Cs2KRbAu2P2 (Pm) was studied in HISS+SOC, where its average volume per atom equals 33 Å³/atom. tetragonal Ga1 In1 Mn2 (P4/mmm) was studied in r2SCAN (remark: doubtful), where its average volume per atom equals 16 Å³/atom. rhombohedral Br1 H1 I1 La1 (R3m) was studied in HSE06+D3, where its average volume per atom equals 28 Å³/atom. Ti3AlC2 (P63/mmc) was studied in r2SCAN, where its average volume per atom equals 13 Å³/atom. monoclinic Ca1 Hf1 Mg1 N4 Zr1 (P2/m) was studied in r2SCAN, where its average volume per atom equals 12 Å³/atom. Within PET-MAD-S 1.6 (machine-learned potential), chalcopyrite CuInS2 (I-42d) is found to have an average volume per atom of 21 Å³/atom. Measurements on CuInS2 (I-42d) find a volume of 21.04 Å³/atom (diffraction). Within LDA, fcc Ir (Fm-3m) (-0.8% (111) biaxial strain) is found to have an average volume per atom of 14 Å³/atom. Experiment gives unstrained Ir (Fm-3m) a volume of 14.15 Å³/atom (diffraction). trigonal Ru1 Ta2 (P-3m1) was studied in LDA, where its average volume per atom equals 16 Å³/atom. tetragonal Ba1 Cu2 O2 (I4_1/amd) (at 6 GPa) was studied in PBEsol, where its average volume per atom equals 15 Å³/atom. As measured, Ba1 Cu2 O2 (I41/amd) at ambient pressure has a volume of 16.48 Å³/atom (diffraction). rhombohedral Cd3 Mg2 S3 Te2 (R3m) (-0.8% [11-20] uniaxial strain) was studied in r2SCAN, where its average volume per atom equals 28 Å³/atom. Within r²SCAN+D3(BJ), triclinic Hf1 S5 Te1 Ti1 Zr1 (P1) is found to have an average volume per atom of 23 Å³/atom. hexagonal Hf5 In1 (P-62m) was studied in PBEsol, where its average volume per atom equals 21 Å³/atom. Within HSE06, D019 Fe3Ga (P6_3/mmc) (remark: doubtful) is found to have an average volume per atom of 13 Å³/atom. In the lab, Fe3Ga (Pm-3m) shows a volume of 12.45 Å³/atom (diffraction). fluorite CaF2 (+2% [110] uniaxial strain) was studied in r2SCAN, where its average volume per atom equals 14 Å³/atom. In experiments on unstrained CaF2 (Fm-3m), the volume is 13.50 Å³/atom (100 K, diffraction). hexagonal Ge1 La1 Zn1 (P-6m2) was studied in HSE06, where its average volume per atom equals 23 Å³/atom. Within SCAN, orthorhombic P1 Pt1 Sr2 (Amm2) is found to have an average volume per atom of 26 Å³/atom. tetragonal Ge2 Ta1 Zn1 (P4/nmm) was studied in HSE06, where its average volume per atom equals 16 Å³/atom. tetragonal Ga1 Ni2 Ti3 (P4/mmm) was studied in r2SCAN, where its average volume per atom equals 14 Å³/atom. tetragonal As1 In1 O8 Sb1 Y1 (I-4m2) was studied in r²SCAN+D3(BJ)-ATM+SOC, where its average volume per atom equals 13 Å³/atom. rhombohedral Mn1 Ru2 Sn1 (R-3m) was studied in HSE06, where its average volume per atom equals 15 Å³/atom. monoclinic Br1 C3 N1 (P2_1/m) (at 2 GPa) was studied in HSE06+D3, where its average volume per atom equals 17 Å³/atom. Within r2SCAN, tetragonal Ca2 In1 N1 Pd1 (P4/mmm) is found to have an average volume per atom of 20 Å³/atom. Zr8CuRuRh2 (I4/mmm) was studied in vdW-DF3-opt2, where its average volume per atom equals 19 Å³/atom. Within PBEsol, B5PAsSb3 (Imm2) (at 1 GPa) is found to have an average volume per atom of 15 Å³/atom.